Calculated properties

formula & space group & measured & method & result \\
\hline
monoclinic AgHgPS4 & Pc & band gap = 2.63 eV (optical band gap) & HSE06 & calculated lowest direct bandgap 2.60 eV; calculated Eg^SOC 2.53 eV; calculated direct band gap with SOC 2.60 eV \\
Tl2ReBr6 & Fm-3m & - & r2SCAN+rVV10 & separation of the two highest valence bands in the VBM spin channel 0.04 eV \\
Na5InBr6 & C2/m & - & r2SCAN + SOC & SOC-induced valence-band spin splitting 0.00 meV; coefficient α of the SOC-induced valence-band spin splitting 0.00 eV Å; conduction-band spin splitting Δc 0.00 meV; conduction-band spin-splitting coefficient α 0.00 eV Å \\
orthorhombic Tl2CeSbS4 & Imma & - & r2SCAN+rVV10 & Sb–S nearest-neighbor distance 2.78 angstrom; Ce–S nearest-neighbor distance 2.85 angstrom; Tl–S nearest-neighbor distance 3.13 angstrom \\
Ho2Al3Ge4 & Cmce & - & r2SCAN & bulk modulus K 84 GPa \\
C8H14Cl2N10 & P-1 & volume = 9.50 Å³/atom (173 K, diffraction) & r2SCAN+rVV10 & volume per atom 9.2 Å^3/atom \\
tetragonal Y2RuSnC & P4/mmm & - & r2SCAN & mean Y Bader volume 15.2 Å3; mean Ru Bader volume 22.4 Å3; mean Sn Bader volume 32.9 Å3; mean C Bader volume 13.1 Å3 \\
Ba3Co4Si16 & I4/mmm & - & r2SCAN & CIE L* 77; a* (CIELAB colour) 0.00; b* coordinate in CIELAB colour space 2; CIELAB chroma C* 2 \\
trigonal Zr6C5 & P3_112 & - & r2SCAN & E_f -0.97 eV atom⁻¹ \\
rhombohedral Sc4Rh2PtIn & R-3m & - & r2SCAN & interband part of Im ε(ω) at a photon energy of 0.5 eV 88; interband part of Im ε(ω) at a photon energy of 0.75 eV 45; interband part of Im ε(ω) at a photon energy of 1 eV 22; interband part of Im ε(ω) at a photon energy of 1.25 eV 13; interband part of Im ε(ω) at a photon energy of 1.5 eV 8.8; interband part of Im ε(ω) at a photon energy of 2 eV 6.5 \\
orthorhombic IrIn4S & Imma & - & r2SCAN & iridium 5d occupation number per atom 8.2; centroid of the occupied Ir 5d PDOS (EF = 0) -2.51 eV; indium 5s occupation number per atom 1.2; centroid of the occupied In 5s PDOS (EF = 0) -5.41 eV; indium 5p occupation number per atom 1.7; centroid of the occupied In 5p PDOS (EF = 0) -3.83 eV \\
hexagonal Ca2PdZn2P3 & P6_3/mmc & - & r2SCAN & E_f -0.94 eV atom⁻¹ \\
trigonal KInZrBr6 & P-31c & - & r2SCAN+rVV10 & mean K Bader volume 22.3 Å3; mean In Bader volume 31.1 Å3; mean Zr Bader volume 12.8 Å3; mean Br Bader volume 41.2 Å3 \\
monoclinic AgCrBr4 & P2/m & - & r2SCAN+U+rVV10 & Cr–Br nearest-neighbor distance 2.52 angstrom; Ag–Br nearest-neighbor distance 2.81 angstrom \\
monoclinic La8Ag2Au & C2/m & - & r2SCAN & Drude plasma energy ħΩ_p 2.32 eV; rms Fermi velocity ⟨v_F²⟩^(1/2) 2.61 ×10⁵ m/s; ρλ 26.0 ×10⁻¹⁶ Ω m²; lowest plasma frequency ωp 2.03 eV; ħω_p (max) 2.64 eV; figure of merit ρλ along the optimal transport axis 21.9 ×10⁻¹⁶ Ω m² \\
orthorhombic Ag2Au3Al & Cmmm & - & r2SCAN & interband part of Im ε(ω) at a photon energy of 0.5 eV 81; interband part of Im ε(ω) at a photon energy of 0.75 eV 51; interband part of Im ε(ω) at a photon energy of 1 eV 32; interband part of Im ε(ω) at a photon energy of 1.25 eV 18; interband part of Im ε(ω) at a photon energy of 1.5 eV 11; interband part of Im ε(ω) at a photon energy of 2 eV 7.8 \\